Calculated properties

- (100) Ge1 Si1 Sn1 surface (space group #12), hydrogen-terminated film, 12.4 Å thick: DFT-HSE06 EA 3.65 eV
- (11-20) CuPt-type In0.5Ga0.5As surface, 4.2-Å-thick slab: DFT-PBE EA 3.54 eV
- H4NBr (space group P-43m), (110) surface, 8.4 Å film: TPSS EA 1.57 eV
- (110) cubic indium(III) nitride surface, 10.6-Å-thick slab: DFT (LDA) EA 5.13 eV [observed: InN (P63mc): electron affinity 5.8 eV (approximate)]
- (110) zinc-blende gallium(III) nitride surface, 8.0-Å-thick slab: DFT-PBE EA 4.30 eV [observed: GaN (P63mc): electron affinity 4.1 eV]
- mohite (dicopper tin trisulfide), (010) face, 17.1-Å-thick slab: SCAN EA 4.93 eV
- (100) Ag1 F2 Li1 surface (space group #31), 9.4-Å-thick slab: HSE06@PBE EA 4.70 eV
- (110) Ca1 H6 Os1 Sr1 surface (space group #216), 5.2-Å-thick slab: DFT-PBEsol EA 1.69 eV
- (010) ordered Ge0.5Si0.5O2 surface (space group #14), 8.6-Å-thick slab: DFT (LDA) EA 5.80 eV
- (110) CsCl-type cesium bromide surface (space group #221), 6.0-Å-thick slab: HSE06@PBE EA 1.08 eV
- (11-20) Ag1 Cl2 Li1 surface (space group #160), 8.0-Å-thick slab: DFT-PBEsol EA 3.75 eV
- SrSnS3 (space group Pnma), (010) surface, 3.9 Å film: DFT-PBEsol EA 3.94 eV
- Ge1 Mg1 O6 Si2 (space group #146), ultrathin sheet, 2-layer-thick film: rev-vdW-DF2 (remark: doubtful) EA 1.52 eV
- Hf1 I2 N2 Zr1 (space group #160), ultrathin sheet, 2-layer-thick film: HSEsol (remark: doubtful) EA 4.01 eV
- (010) alpha-PbO2-type titania surface, 11.2-Å-thick slab: DFT-r2SCAN EA 4.43 eV [observed: TiO2 (rutile, P42/mnm): electron affinity 4 eV]
- (010) barium zinc fluoride surface (space group #36), 14.6-Å-thick slab: DFT-r2SCAN EA 2.13 eV
- GaAlO3 (space group R-3), (11-20) surface, 4.9 Å film: DFT-PBEsol EA 4.88 eV
- Pb5S3Se2 (space group Immm), (010) surface, 6.1 Å film: DFT-r2SCAN EA 2.71 eV
- (110) zinc-blende gallium(III) phosphide surface (space group #216), 3.9-Å-thick slab: DFT-PBE EA 3.70 eV [observed: electron affinity 3.45 eV (single crystal, (110) face, cleaved surface, approximate preliminary value, photoemission)]
- β-Ga2O3 (space group C2/m), (100) surface, 11.9 Å film: HSE06@PBE EA 4.44 eV [observed: electron affinity 4 eV (single crystal, (100) face, photoemission spectroscopy)]
- Bi5 Sb1 Te9, V_Te^{×} (site 5 of 9) in a sheet, 30-atom host supercell: rev-vdW-DF2 EA 4.48 eV
- (110) tantala surface (space group #65), 7.4-Å-thick slab: DFT-PBEsol EA 3.96 eV [observed: Ta2O5 (phase not stated): electron affinity 3.3 eV]
- 2H-tin(IV) sulfide (space group #164), ultrathin sheet, 3-layer-thick film: DFT (LDA) EA 5.58 eV [observed: SnS2 (P-3m1): electron affinity 4.24 eV]
- (10-10) F1 H4 N1 surface (space group #186), 11.3-Å-thick slab: HSEsol EA 0.70 eV